When NiMn2Cl6 in No. 10 is calculated with r2SCAN+U, the average volume per atom is 21.6 A^3/atom.

When LiNi2Al in I4/mmm is calculated with r2SCAN, the crystal density is 5.65 g cm⁻³, the E_coh per atom is 3.98 eV/atom and the electronic DOS g(EF) is 0.56 per eV per atom.

We ran PBE on V3BC2 in No. 63 and found that its formation enthalpy is -0.58 eV/atom.

When SrZnSb2 (Pnma) is measured, the volume is 28.08 Å³/atom (diffraction). We ran r2SCAN on SrZnSb2 in No. 62 and found that its average volume per atom is 28.2 A^3/atom.

We ran r2SCAN+rVV10 on LuAgSe2 in No. 166 and found that its average volume per atom is 22.9 A^3/atom.

When CsTmMo2O8 in No. 49 is calculated with r2SCAN, the formation enthalpy is -2.67 eV/atom.

When Rb9I7 in No. 71 is calculated with r2SCAN+rVV10, the average volume per atom is 54.7 A^3/atom.

When orthorhombic AgF2 is calculated with r2SCAN+rVV10, the net magnetic moment μ is 0.00 Bohr magnetons per atom.

We ran r2SCAN on MgTi2C in No. 194 and found that its crystal density is 3.54 g cm⁻³, its ΔE vs. competing phases is 26 meV/atom, its E_coh per atom is 5.21 eV/atom and its electronic DOS g(EF) is 0.63 per eV per atom.

When CrF3 in No. 74 is calculated with r2SCAN+U, the average volume per atom is 12.5 A^3/atom.

We ran r2SCAN+U on MnFe2O3 in P-4m2 and found that its maximum local magnetic moment is 3.94 Bohr magnetons, its Js is 0.00 T and its energy of the lowest non-ferromagnetic order relative to the ferromagnetic state is -110.5 meV per magnetic atom.

Experiment gives SiO2 (P3221) a band gap of 9.0 eV (quartz, approximate). When quartz (SiO2) in No. 154 is calculated with evGW0, the calculated band gap is 10.15 eV.